| Crystal | Symmetry | System | experimental value | Method | Remark | Result |
|---|---|---|---|---|---|---|
| LiGeP | R3m | - | - | r²SCAN | - | conduction-band effective mass 0.30 m0 |
| CoNi2Hg | P4/mmm, tetragonal | keeping the CoNi2Zn lattice | - | GGA-PBEsol | - | mean nearest-neighbour (NN) spacing 2.375 Å; mean distance d_avg of the 12 nearest atoms from the Hg site 2.601 Å |
| Fe2Pd3Ni3 | Pm, monoclinic | +1.5% equibiaxial strain in (001) | - | GGA-PBEsol | - | cell volume per atom 12.6 Å3/atom |
| Ru2CoSi | F-43m, cubic | keeping the Fe2CoSi lattice | - | SCAN | - | DOS within ~0.2 eV of E_F 0.787 states/eV per atom; average band velocity magnitude at E_F 3.425 10⁵ m/s; electron spin polarization in an energy window around E_F 19.89 %; maximum local spin moment 1.512 μB |
| GeC (germanium carbide) | P3m1, trigonal | - | - | r²SCAN | - | cell volume per atom 11.9 Å3/atom |
| CuIn3Sb3 | Fmm2, orthorhombic | - | - | PET-OMat-S (machine-learned potential) | doubtful: it relaxed to a cell whose proportions differ from the given one's by over 8% | lowest optical-branch frequency at the BZ center (negative for an imaginary mode) -29.43 1/cm |
| Ru5NiSi6 | C2/m, monoclinic | [010] axis strained uniaxially by +2% | - | PBEsol+DMFT | - | largest screened d-shell local moment in the paramagnetic phase 0.126 μB; highest instantaneous on-site magnetic moment of the d electrons 1.407 μB; mass enhancement m*/m 1.145 |
| PbZn7O8 | P3m1, trigonal | - | - | MACE-MPA-0 (machine-learned potential) | - | cell volume per atom 13.4 Å3/atom |
| NbPtAg3Pd | P1, triclinic | - | - | LAK | doubtful: it includes the strain energy of another functional's geometry | configurational energy (Pm ordering taken as zero) 2.179 meV atom⁻¹ |
| C3H5AuClN | P21/m, monoclinic | under 1 GPa | - | MACE-MPA-0+D3(BJ) (machine-learned potential) | without LO-TO splitting | top zone-centre optical mode 3085 1/cm |
| YOCl (yttrium oxide chloride) | Pmmn, orthorhombic | - | YOCl (P4/nmm): volume = 16.75 Å³/atom (diffraction) | HSE06+D3 | - | cell volume per atom 22.1 Å3/atom |
| TiV5C4 | P4/m, tetragonal | - | - | GGA-PBEsol | without LO-TO splitting | top zone-centre optical mode 625 1/cm |